First-principles data

According to r²SCAN, NaGaSi₃As₂ (R3m, rhombohedral) has a volume of 21.9 Å³/atom.

At the GGA-PBEsol level, Zn(OH)2·H2O (P1) shows a largest longitudinal piezoelectric stress coefficient of 0.59 C/m², a largest longitudinal piezoelectric strain coefficient of 15.0 pC/N, a largest longitudinal piezoelectric voltage coefficient of 271.8 mV m/N, a largest piezoelectric shear coefficient of 24.5 pC/N, a hydrostatic piezoelectric coefficient of 12.1 pC/N and a largest coupling of a longitudinal thickness vibration of 12.9 %.

According to HSE, CsMn₃AuTe₄ (Ima2, orthorhombic) has a calculated band gap of 2.33 eV.

At the r2SCAN's bands fitted to HSE06's (with spin-orbit coupling) level, Cu₂CdSiTe₄ (I4̄, tetragonal) (temperature: 600, bands: hse06, carriers: electrons, doping: 19) shows a band gap of the bands used, in HSE06 with spin-orbit coupling of 1.00 eV.

At the r2SCAN with independent particles and HSE06's gap level, Li₆Zn₂In₄Ga₈Se₁₂S₅ (P3m1, trigonal) shows a spread of the onset of absorption between polarisations of 1.20 eV, an electronic permittivity by independent particles of 6.61, a limiting solar efficiency of a film 500 nm thick of 23.5 % and an absorption coefficient at 589 nm of 1.37 per μm.

At the r²SCAN level, LiPdGa(0001) (P3m1, trigonal) shows a surface energy of 0.64 J/m2.

At the r2SCAN0 level, Ba2Si5O12 (P213) shows a calculated band gap of 7.92 eV.

At the r2SCAN+rVV10 level, CsKMg2H2F4 (I4/mmm) shows a density of 3.61 g/cm³ and a cohesive energy of 3.82 eV/atom.

At the HSE level, Mg₆CdO₇ (R3̄m, rhombohedral) shows an energy of formation of -2.52 eV/atom.

At the r²SCAN level, VFe9Co2Si4 (R-3m) shows a volume of 10.9 Å³/atom.

According to r²SCAN, PbSnO₂ (P4mm, tetragonal) has a shear modulus of 21 GPa and a Young's modulus of 51 GPa.

According to HSE, Pt₂Ga₂O₇ (P2/m, monoclinic) has a calculated band gap of 2.40 eV.

At the r2SCAN+rVV10 level, Ba₃ScTe₅ (P6₃/mcm, hexagonal) shows an energy of formation of -1.83 eV/atom.

According to a model fitted to full electron-phonon transport (PBEsol, on bands fitted to HSE06's, with spin-orbit coupling), copper aluminum ditelluride (Pmc2₁, orthorhombic) (carriers: electrons) (remark: not converged) has a best power factor with electrons, as a mean over directions, by a model fitted to full matrix elements of 25 μW/(cm K²).

According to r²SCAN, Gd2ReMnB4 (P21/m) has a density of 9.68 g/cm³, an energy above competing phases of 28 meV/atom, a cohesive energy of 5.91 eV/atom and a states at Fermi level of 0.42 per eV per atom.

According to r²SCAN, CdZnTeSe (R3m, rhombohedral) (temperature: 300, grain: 50) has a lattice thermal conductivity along c at 300 K by the Boltzmann equation in r2SCAN of 6.37 W/(m K) and a share of the lattice thermal conductivity in r2SCAN at 300 K that is left in grains of 50 nm of 39 %.

According to r²SCAN, DyMg₄Cd₃ (R3̄m, rhombohedral) (remark: 4f moments left out) has a net moment of 0.00 μB/atom.

According to r2SCAN with independent particles and HSE06's gap, where absorption reaches 1 per μm, NaLaSn₂(P₂S₆)₂ (P1, triclinic) (gap: HSE06, wavelength: 1550, thickness: 500) (remark: by direct transitions alone, 0.25 eV above the indirect gap) has a photon energy at which absorption reaches 1 per μm of 3.16 eV.

At the r2SCAN+U level, ZrVO₃ (R3c, rhombohedral) shows an energy of formation of -3.12 eV/atom.

According to Boltzmann equation in PET-MAD, on a structure that the potential relaxed and DFT didn't, RbCuSiTe₃ (P2₁3, cubic) (temperature: 300) has a share of the lattice thermal conductivity that is tunnelling between modes at 300 K by the Boltzmann equation in a learned potential of 69.26 %, a share of the heat-carrying phonons' scattering that is by four-phonon collisions at 300 K by the Boltzmann equation in a learned potential of 9.5 %, a free path beyond which half of the heat is carried at 300 K by the Boltzmann equation in a learned potential of 10.1 nm, a lattice thermal conductivity along a at 300 K by the Boltzmann equation in a learned potential of 0.20 W/(m K), a lattice thermal conductivity along b at 300 K by the Boltzmann equation in a learned potential of 0.20 W/(m K) and a lattice thermal conductivity along c at 300 K by the Boltzmann equation in a learned potential of 0.20 W/(m K).

At the r2SCAN's bands fitted to HSE06's (with spin-orbit coupling) level, Mg3HgSe4 (P-43m) shows a band gap of the bands used, in HSE06 with spin-orbit coupling of 2.20 eV.

At the r²SCAN level, Cu15Zn20FeS36 (P3m1) shows a bulk modulus of 83 GPa.

According to r2SCAN+rVV10, Zr₂Co₂SnTe (R3m, rhombohedral) has a lattice thermal conductivity along a at 300 K by the Boltzmann equation in r2SCAN of 16.53 W/(m K), a lattice thermal conductivity along b at 300 K by the Boltzmann equation in r2SCAN of 16.53 W/(m K), a lattice thermal conductivity along c at 300 K by the Boltzmann equation in r2SCAN of 17.32 W/(m K), a free path beyond which half of the heat is carried at 300 K by the Boltzmann equation in r2SCAN of 43.2 nm, a mean lattice thermal conductivity with one isotope of each element at 300 K by the Boltzmann equation in r2SCAN of 17.78 W/(m K) and a share of the heat-carrying phonons' scattering that is by four-phonon collisions at 300 K by the Boltzmann equation in r2SCAN of 4.1 %.

At the r2SCAN, quasi-harmonic to first order level, B3 beryllium telluride shows a mean linear thermal expansion at 300 K by r2SCAN of 8.4 10⁻⁶/K, a mean linear thermal expansion from 300 to 1000 K by r2SCAN of 10.0 10⁻⁶/K, a mean Grüneisen parameter at 300 K by r2SCAN of 0.96 and a thermal pressure coefficient at 300 K by r2SCAN of 1.45 MPa/K. In the lab, BeTe (F-43m) shows a linear thermal expansion coefficient of 7.66 10⁻⁶/K (300 K, handbook value).